DFT results

When intermetallic Hf₅Ga (Cmmm, orthorhombic) is calculated with LDA, the mean density of states in a window of roughly ±0.2 eV centred on EF is 1.061 states/eV per atom. We ran HSE06 on an ordered Hg₀.₂₅Zn₀.₇₅S₀.₂₅Te₀.₇₅(010) slab (Amm2, orthorhombic) (12.7-Å-thick slab) and found that its computed lowest direct bandgap is 0.985 eV. When silicon(IV) selenide (I4̄2d, tetragonal) is calculated with r2SCAN, the volume per atom is 26 Å3/atom. When SiSe2 (Ibam) is measured, the volume is 28.28 Å³/atom (diffraction). When the (100) surface of LaMnFeSi₂ (lanthanum manganese iron silicide) (I4̄m2, tetragonal) (5.9-Å-thick slab) is calculated with HSE06, the magnetization M is 1.3 μB/atom. When the Li_Pd defect in intermetallic PdTl₂ (I4/mcm, tetragonal) (site fraction 1/8) is calculated with r2SCAN, the unit-cell edge length a is 6.800 Å, the unit cell dimension c is 5.878 Å, the average nearest-neighbor distance at the 10-coordinate dopant site is 2.939 Å and the ΔV_atom/V_atom is 0.492 %. We ran optB88-vdW on intermetallic CrRu₃ (Pmmn, orthorhombic) and found that its mean density of states in a window of roughly ±0.2 eV centred on EF is 1.005 states/eV per atom. When Ga substituting for Sn in Ca2SnO4 (Imma) (1 in 4) is calculated with DD-PBE0, the computed energy gap between occupied and unoccupied states is 0.000 eV, the total magnetic moment per cell is 1 μ_B and the maximum spin magnetic moment on a single atom is 0.183 μ_B. When an intermetallic Au₂SnBi(112̄0) slab (P6̄m2, hexagonal) (8.9-Å-thick slab) is calculated with PBEsol, the mean density of states in a window of roughly ±0.2 eV centred on EF is 0.440 states/eV per atom. We ran PBEsol on the Au_Ti defect in Ti₂ZnN MAX phase (site fraction 1/16) and found that its energy of substitution is 2.7 eV. We ran r²SCAN+rVV10 on the P_Se defect (site 2 of 2) in V₂CrS₄Se₂ (P3m1, trigonal) (site fraction 1/8) (remark: doubtful: the cells may be in different spin or electronic states, so their differences needn't come from the stated change) and found that its energy of substitution is 0.6 eV. We ran MACE-MPA-0 (machine-learned potential) on the (100) surface of MnFe7 (I4/mmm) (3.9 Å film) and found that its surface energy γ is 2.3 J/m^2. When the (100) surface of Ra₂MgF₆ (radium magnesium fluoride) (I4/mmm, tetragonal) (6.1-Å-thick slab) is calculated with HSE06, the computed bandgap is 7.3 eV. We ran mBEEF on Cd substituting for Ag (site 1 of 2) in AgCrTiS4 (P2/m) (1 in 4) (remark: doubtful: it includes the strain energy of another functional's geometry) and found that its energy of substitution is -0.4 eV. When the Inᵢ× defect in ordered In₀.₅Al₀.₅I₂ (P2₁/m, monoclinic) (24-site supercell) is calculated with rVV10, the computed widest gap in the density of states around EF is 1.840 eV and the computed energy gap between occupied and unoccupied states is 0.000 eV. We ran r2SCAN on Fe substituting for Cu in Ba2CuZn (P63/mmc) (1 in 8) and found that its unit-cell edge length a is 4.518 Å, its unit cell dimension c is 17.14 Å, its average nearest-neighbor distance at the 3-coordinate dopant site is 2.592 Å and its ΔV_atom/V_atom is 0.342 %. When the (010) surface of Cd2ZnSeTe2 (Cm) (4.4 Å film) is calculated with HSE06, the surface energy γ is 0.2 J/m^2.